Computed values

Compound	Space group	System	Method	Remark	Result	measured
mercury indium sulfide	I-4	-	PET-OMat-S (machine-learned potential)	-	lowest zone-center optical phonon frequency (negative if imaginary) 48.39 cm⁻¹	-
ferroelectric lithium niobate	R3c	ε_[11-20] = -1%, uniaxial	DFT (PBE)	-	mean atomic volume 10.8 Å³ per atom	unstrained LiNbO3 (R3c): volume 10.62 Å³/atom (293 K, diffraction)
TaMoSSe₃	P3m1	biaxial ε_∥ = -2%, (0001) plane	PBE+D3(BJ)	-	out-of-plane strain ε_⊥ for the (0001) orientation 0.694 %	-
MgZn₂S₃	P3m1	-	HSE06@PBE	-	calculated band gap E_g 3.35 eV	-
CrBO3	R-3c	-	DFT (r2SCAN)	-	calculated k-mesh bandgap (can be wider than the actual bandgap, values under 0.1 eV given as 0) 2.13 eV	-
CuAu-type GaInP₂	-	biaxial ε_∥ = +1.6%, (001) plane	GFN1-xTB (tight binding)	-	energy relative to the unstrained structure 3.550 meV atom⁻¹; average of the two in-plane principal stresses (tension taken as positive) 1.452 GPa	-
Ta₃Nb₄VN₈	Cm	biaxial ε_∥ = +2.4%, (001) plane	DFT (r2SCAN)	-	cell length a 16.62 Å; cell length b 2.999 Å; lattice parameter c 7.572 Å; density 10.18 g/cm³; mean distance to the closest neighbouring atom 2.197 Å; shortest Ta nearest-neighbour distance 2.193 Å	-
CdSn₃O₄	P4/mmm	-	DFT (PBE)	doubtful	lattice parameter c 10.37 Å; mean distance to the closest neighbouring atom 2.370 Å	-
GePbCSn	R3m	-	rev-vdW-DF2	-	electronic DOS in a window of about ±0.2 eV centered on the Fermi energy 0.212 states/eV per atom; mean Fermi speed 4.958 10⁵ m/s	-
HfRu₂N₃	P-3m1	-	PET-OMat-S (machine-learned potential)	-	formation enthalpy -0.26 eV atom⁻¹	-
magnesium oxide	P4₂/mnm	ε_[001] = -2%, uniaxial	rigid-ion Morse (force field)	-	mean atomic volume 12.6 Å³ per atom	unstrained MgO (Fm-3m): volume 9.35 Å³/atom (300 K, diffraction)
HfZr	P-3m1	-	PET-OMAD-S (machine-learned potential)	-	mean atomic volume 22.1 Å³ per atom	-
VMoN₂	P-6m2	biaxial ε_∥ = +2%, (0001) plane	DFT (PBEsol)	-	out-of-plane strain ε_⊥ for the (0001) orientation -0.997 %	-
YbTiWO6	P4mm	-	DFT (r2SCAN)	doubtful: it includes the strain energy of another functional's geometry	formation enthalpy -3.06 eV atom⁻¹	-
sodium tetrahydroxyborate	P2₁/c	-	PBE0@PBE	-	calculated band gap E_g 7.78 eV	-
Ga₂NP	P-6m2	in the unit cell of Al₂NP	HSE03	-	calculated band gap E_g 0.00 eV	-